ZrIrCu [No. 63], at a pressure of 20 GPa by optB88-vdW => average DOS within approximately ±0.2 eV of the Fermi level 0.522 states/eV per atom
Co<sub>4</sub>Ni [No. 71] by WC => calculated bandgap 0.00 eV
Tl<sub>3</sub>BiSe<sub>4</sub> [No. 139] by LDA => lowest optical phonon frequency at Γ (imaginary shown as negative) 33.01 cm⁻¹
Na<sub>2</sub>LaBiTe<sub>2</sub>S<sub>2</sub> [No. 10] by PET-OMat-S (machine-learned potential) => atomic volume 30.4 Å³/atom
delafossite LaCuO2 [R-3m], +3% uniaxial strain along [11-20] by WC => E<sub>strain</sub> 6.091 meV/atom, axial stress under uniaxial loading (tensile positive) 3.675 GPa
BaAgGe [No. 187] by PBEsol => electron mean free path λ (300 K) 2.781 nm
CdHg<sub>4</sub>Te<sub>5</sub> [No. 119] by PBEsol => bulk modulus K 42 GPa
Ba<sub>2</sub>SrCl<sub>6</sub> [No. 189], +4.5% [1-100]/[0001] shear strain by PET-OMAD-S+D3(BJ) (machine-learned potential) => E<sub>strain</sub> 3.720 meV/atom, shear stress component 1.028 GPa
InAl<sub>3</sub>PSb<sub>3</sub> [No. 160] by PET-MAD-S 1.6 (machine-learned potential) => enthalpy of formation -0.30 eV atom⁻¹
CsKBaMnBr6 [P3m1] by PBEsol (remark: doubtful: the cell and its end members may not have kept one structure) => ΔH<sub>mix</sub> relative to Cs<sub>2</sub>BaMnBr<sub>6</sub> (P-3m1) and K<sub>2</sub>BaMnBr<sub>6</sub> (P-3m1) 0.789 meV/atom
Zr2Ti2PbSb [I4mm] by r2SCAN => a 4.008 angstrom, unit cell dimension c 15.77 angstrom, density 7.963 g cm⁻³, average nearest-neighbour interatomic distance 2.881 angstrom
CrGe [No. 198], +1.5% biaxial strain in (001), no Poisson relaxation by PBEsol+DMFT => calculated bandgap 0.00 eV
Li<sub>2</sub>TeBr<sub>6</sub> [No. 148] by r2SCAN+rVV10 => atomic volume 27.3 Å³/atom
CuAlSO [No. 10] by r2SCAN (remark: doubtful) => direction-averaged optical dielectric constant 6.262, polarization-averaged long-wavelength refractive index 2.502
SrRhCoAs<sub>2</sub> [No. 119] by AM05 => average DOS within approximately ±0.4 eV of the Fermi level 0.765 states/eV per atom
Sc<sub>2</sub>GaN<sub>3</sub> [No. 59] by PBEsol => enthalpy of formation -1.43 eV atom⁻¹
K<sub>4</sub>H<sub>2</sub>ClBr [No. 10], (001) in-plane biaxial strain of +3% by PBEsol+D3 => E<sub>strain</sub> 3.501 meV/atom, average in-plane normal stress (+ tensile, − compressive) 0.661 GPa
AgNO3 [R-3c], +1.5% shear strain between [0001] and [11-20] by PBEsol => direction-averaged optical dielectric constant 4.078, polarization-averaged long-wavelength refractive index 2.019 [experiment: unstrained AgNO3 (Pbca): refractive index 1.729 (at 589 nm)]
InGa3P3As [Amm2], +1% uniaxial strain along [001] by HSE06 => calculated bandgap 1.66 eV
Sm<sub>2</sub>ZnIn [No. 123] by PET-OMat-S (machine-learned potential) (remark: without LO-TO splitting) => highest phonon wavenumber at q = 0 (without LO–TO splitting) 113 cm⁻¹
HfAg<sub>2</sub> [No. 129] by PBEsol (remark: doubtful) => average DOS within approximately ±0.2 eV of the Fermi level 0.361 states/eV per atom
rhombohedral KNbO<sub>3</sub>, (0001) in-plane biaxial strain of -2% by r2SCAN (remark: without LO-TO splitting) => highest phonon wavenumber at q = 0 (without LO–TO splitting) 612 cm⁻¹ [experiment: unstrained KNbO3 (R3m): highest zone-centre phonon 600 cm⁻¹ (A1(TO) frequency)]
KSrI<sub>3</sub> [No. 63] by r2SCAN => direction-averaged optical dielectric constant 3.166, polarization-averaged long-wavelength refractive index 1.779
BiSbP<sub>2</sub>S<sub>2</sub> [No. 1] by r2SCAN+D3(BJ) (remark: doubtful: the reference from which the result counts may be unsound) => ΔH<sub>mix</sub> relative to SbPS (P1) and BiPS (P1) -0.393 meV/atom
Zn<sub>2</sub>MgAl<sub>2</sub> [No. 139] by HSE06 => average DOS within approximately ±0.2 eV of the Fermi level 0.235 states/eV per atom
LaCoNiP<sub>2</sub> [No. 119], (001) in-plane biaxial strain of -1% by PET-OMat-S (machine-learned potential) => lowest optical phonon frequency at Γ (imaginary shown as negative) 110.9 cm⁻¹
SrSn<sub>4</sub>S<sub>5</sub> [No. 71] by r2SCAN => frequency of the highest optical mode at Γ in the computed cell 243.9 cm⁻¹
Mg<sub>3</sub>La<sub>2</sub>Ag [No. 25] by LDA => average DOS within approximately ±0.4 eV of the Fermi level 0.877 states/eV per atom
Ba3Zn2 [P-3m1] by PBEsol => atomic volume 37.9 Å³/atom
Nb<sub>3</sub>Pd [No. 123] by r2SCAN => mean Fermi velocity ⟨v<sub>F</sub>⟩ 3.858 10⁵ m/s, Drude plasma energy ħω_p averaged over directions 5.577 eV, unscreened plasma energy in the basal plane 5.588 eV, c-axis Drude plasma frequency 5.553 eV, directionally averaged resistivity–mean free path product 8.148 10⁻¹⁶ Ω m², ρ<sub>0λ</sub> within the basal plane 8.161 10⁻¹⁶ Ω m²
BeZnCd<sub>4</sub>Te<sub>6</sub> [No. 8] by r2SCAN => m<sub>e</sub>* 0.12 m_0
CaYIrRh<sub>3</sub> [No. 160] by PBEsol => atomic volume 17.3 Å³/atom